AlCoIrZr in F-43m, #216, +2.4% biaxial strain in (001), no Poisson relaxation by HSE06 hybrid DFT (remark: without LO-TO splitting) → highest-frequency Γ mode without LO–TO splitting 268 cm-1
RhLiNa2Cl6 in R3, #146 by GGA-PBEsol (remark: without LO-TO splitting) → highest-frequency Γ mode without LO–TO splitting 331 cm-1
Al2In3P2Sb3 in R3m, #160, uniaxial strain ε = +3% along [1-100] by GGA-PBEsol (remark: without LO-TO splitting) → highest-frequency Γ mode without LO–TO splitting 402 cm-1
AlPtCoMn in F-43m, #216 by MACE-MPA-0 (machine-learned potential) (remark: without LO-TO splitting) → highest-frequency Γ mode without LO–TO splitting 288 cm-1
NiZnYGe2 in I-4m2, #119 by r2SCAN meta-GGA (remark: without LO-TO splitting) → highest-frequency Γ mode without LO–TO splitting 261 cm-1
In6P4SbAs in Cm, #8, under biaxial strain of +3% in the (010) plane by r2SCAN meta-GGA (remark: without LO-TO splitting) → highest-frequency Γ mode without LO–TO splitting 301 cm-1
KBr2 in C2/m, #12, under biaxial strain of +1.5% in the (100) plane by GGA-PBEsol (remark: without LO-TO splitting) → highest-frequency Γ mode without LO–TO splitting 211 cm-1
ZnPd3 in Pm-3m, #221, under biaxial strain of -1.5% in the (001) plane by GGA-PBEsol (remark: without LO-TO splitting) → highest-frequency Γ mode without LO–TO splitting 236 cm-1
Ti2MoZr6N3 in C2/m, -1% uniaxial strain along [010] by PET-MAD-S 1.6 (machine-learned potential) (remark: without LO-TO splitting) → highest-frequency Γ mode without LO–TO splitting 685 cm-1
Zn4BeSeTe4 in Imm2, #44, under biaxial strain of +1% in the (100) plane by r2SCAN meta-GGA (remark: without LO-TO splitting) → highest-frequency Γ mode without LO–TO splitting 458 cm-1
delafossite copper indium oxide in R-3m, #166, [11-20], [1-100] shear strain component = +1.2% by r2SCAN meta-GGA (remark: without LO-TO splitting) → highest-frequency Γ mode without LO–TO splitting 671 cm-1 [lab value: unstrained CuInO2 (3-layer polytype, R-3m): highest zone-centre phonon = 678 cm⁻¹ (powder, Raman)]
PdBa2 in I4/mmm, #139 by r2SCAN meta-GGA (remark: without LO-TO splitting) → highest-frequency Γ mode without LO–TO splitting 99 cm-1